Simulation summary

DFT-PBEsol predicts that YLuNi2Sb2 (P-4m2) (1 + 1 superlattice) has a mean κ_lat (T = 300 K) of 6.726 W/m-K, a lattice thermal conductivity κ⊥ (normal to c) at 300 K of 6.810 W/m-K, a lattice thermal conductivity in the c direction at 300 K of 6.558 W/m-K and a lattice thermal conductivity (κxx + κyy + κzz)/3 at 300 K with one isotope per element of 6.827 W/m-K.
PET-MAD-S 1.6 (machine-learned potential) predicts that sinoite (N₂OSi₂) (biaxially strained by -0.8% in the (100) plane) has a mean κ_lat (T = 300 K) of 82.02 W/m-K and a lattice thermal conductivity (κxx + κyy + κzz)/3 at 300 K with one isotope per element of 83.38 W/m-K.
DFT (r2SCAN) predicts that Al₃GaN₄ (Amm2, no. 38) has a mean κ_lat (T = 300 K) of 133.6 W/m-K and a lattice thermal conductivity (κxx + κyy + κzz)/3 at 300 K with one isotope per element of 139.9 W/m-K.
DFT-PBEsol gives CaTiO3 (R3c) a mean κ_lat (T = 300 K) of 4.691 W/m-K, a lattice thermal conductivity κ⊥ (normal to c) at 300 K of 4.473 W/m-K, a lattice thermal conductivity in the c direction at 300 K of 5.128 W/m-K and a lattice thermal conductivity (κxx + κyy + κzz)/3 at 300 K with one isotope per element of 4.705 W/m-K. Measurements on CaTiO3 (Pnma) find a thermal conductivity of 0.0473 W/(cm K) (317.8 K), a thermal conductivity of 4.7 W/(m K) (298 K) and a thermal conductivity of 4.06 W/(m K) (polycrystal, 95.2% dense, 320 K, less the electrons' part, laser flash).
PET-MAD-S 1.6 (machine-learned potential) predicts that Mg₂O₃Zn (I4/mmm, no. 139) (at 4 GPa) has a mean κ_lat (T = 300 K) of 22.52 W/m-K, a lattice thermal conductivity κ⊥ (normal to c) at 300 K of 24.78 W/m-K and a lattice thermal conductivity (κxx + κyy + κzz)/3 at 300 K with one isotope per element of 23.55 W/m-K.
PET-MAD-S 1.6+D3(BJ) (machine-learned potential) gives MgS (P4₂/mnm, no. 136) (biaxially strained by +1% in the (110) plane) a mean κ_lat (T = 300 K) of 19.32 W/m-K, a lattice thermal conductivity κ⊥ (normal to c) at 300 K of 17.09 W/m-K, a lattice thermal conductivity in the c direction at 300 K of 23.78 W/m-K and a lattice thermal conductivity (κxx + κyy + κzz)/3 at 300 K with one isotope per element of 19.96 W/m-K.
PET-OMat-S (machine-learned potential) gives Ge₃Sn₄ (R3m, no. 160) (remark: metallic, and in good metals electrons carry most of the heat; the lattice part leaves out scattering by electrons, so may be too high) a mean κ_lat (T = 300 K) of 7.959 W/m-K, a lattice thermal conductivity κ⊥ (normal to c) at 300 K of 9.140 W/m-K, a lattice thermal conductivity in the c direction at 300 K of 5.595 W/m-K and a lattice thermal conductivity (κxx + κyy + κzz)/3 at 300 K with one isotope per element of 8.360 W/m-K.
DFT-PBEsol predicts that zinc-blende CdSe (F-43m, no. 216) has a mean κ_lat (T = 300 K) of 9.371 W/m-K and a lattice thermal conductivity (κxx + κyy + κzz)/3 at 300 K with one isotope per element of 9.715 W/m-K. When CdSe (hexagonal, P63mc) is measured, the thermal conductivity is 0.09 W/(cm K).
DFT-PBEsol predicts that BiGa₂Sb (I-42d, no. 122) (remark: doubtful) has a mean κ_lat (T = 300 K) of 9.989 W/m-K, a lattice thermal conductivity κ⊥ (normal to c) at 300 K of 10.25 W/m-K, a lattice thermal conductivity in the c direction at 300 K of 9.463 W/m-K and a lattice thermal conductivity (κxx + κyy + κzz)/3 at 300 K with one isotope per element of 10.09 W/m-K.
DFT (r2SCAN) predicts that BeO (F-43m) has a mean κ_lat (T = 300 K) of 415.9 W/m-K and a lattice thermal conductivity (κxx + κyy + κzz)/3 at 300 K with one isotope per element of 427.5 W/m-K. Measurements on BeO (wurtzite, P63mc) find a thermal conductivity of 250 W/(m K) (ceramic).
DFT-PBEsol gives AlGaSb₂ (Pmm2, no. 25) (remark: doubtful) a mean κ_lat (T = 300 K) of 28.13 W/m-K and a lattice thermal conductivity (κxx + κyy + κzz)/3 at 300 K with one isotope per element of 28.63 W/m-K.
DFT-PBEsol predicts that 3C-CGe has a mean κ_lat (T = 300 K) of 263.1 W/m-K and a lattice thermal conductivity (κxx + κyy + κzz)/3 at 300 K with one isotope per element of 1002 W/m-K.